DFT results

| Compound | Symmetry | expt. | Theory | Result |
|---|---|---|---|---|
| orthorhombic LaYPt$_4$Si$_4$ | Cmmm | - | optB88-vdW | density of states within about 0.2 eV of the Fermi level 0.365 states/eV per atom |
| L21 Ni$_2$MnGa | - | C11 136 GPa (ultrasonic velocities at room temperature) | DFT (PBEsol) | density of states within about 0.2 eV of the Fermi level 0.671 states/eV per atom; mean Fermi velocity 4.177 10⁵ m/s; spin polarisation near the Fermi level -30.72 %; shear modulus (Hill average) 46.39 GPa; Young's modulus (Hill average) 128.2 GPa; elastic constant C11 190.2 GPa |